Simulation summary

Crystal & Symmetry & System & Functional & Volume per atom [Å^3/atom] & measured \\
\hline
TaMoN2 & R-3m & - & DFT (PBE) & 10.5 & - \\
Sn$_2$RuPdLa & I$\bar{4}$m2, tetragonal & -1.6% uniaxial strain along [001] & DFT (PBEsol) & 21.8 & - \\
SnZn$_2$Li$_6$Ir$_6$Ge & Fmm2, orthorhombic & - & DFT-LDA & 13.3 & - \\
In$_4$NPAs$_2$ & R3m, rhombohedral & - & r2SCAN meta-GGA & 24.4 & - \\
HfNbO₄ & P2₁/c & - & SevenNet-l3i5 (machine-learned potential) & 12.6 & - \\
SnZnO$_2$ & P4mm, tetragonal & at 2 GPa & PBE+D3(BJ) & 15.6 & - \\
pseudobrookite magnesium dititanate & - & -2% biaxial strain in the (100) plane & PET-OMAD-S (machine-learned potential) & 11.0 & unstrained MgTi2O5 (Cmcm): volume = 11.37 Å³/atom (diffraction) \\
Li4CSe6O & P31m & - & DFT (PBE) & 18.7 & - \\
TaWTiC$_3$ & P3m1, trigonal & -1% biaxial strain in the (0001) plane & DFT (PBEsol) & 10.3 & - \\
CoGe & R-3m & +1% biaxial strain in the (11-20) plane & PET-OMat-S (machine-learned potential) & 13.0 & - \\
Sn$_2$ZnMgO$_6$ & R3, rhombohedral & - & MACE-MPA-0 (machine-learned potential) & 11.8 & - \\
Mg3SiGe2N6 & C2/m & - & DFT-LDA & 8.9 & - \\
MoSeTe & P$\bar{6}$m2, hexagonal & - & DFT-LDA & 21.6 & - \\
Mo3Ni & Pm-3m & - & DFT (PBE) & 14.6 & - \\
CsCl-type iron rhodium & - & -1.5% biaxial strain in the (001) plane & PET-OMat-S (machine-learned potential) & 13.5 & unstrained FeRh (Pm-3m): volume = 13.41 Å³/atom (diffraction) \\
Mo$_3$WSeTe$_7$ & P3m1, trigonal & +0.75% biaxial strain in the (0001) plane & rVV10 & 26.2 & - \\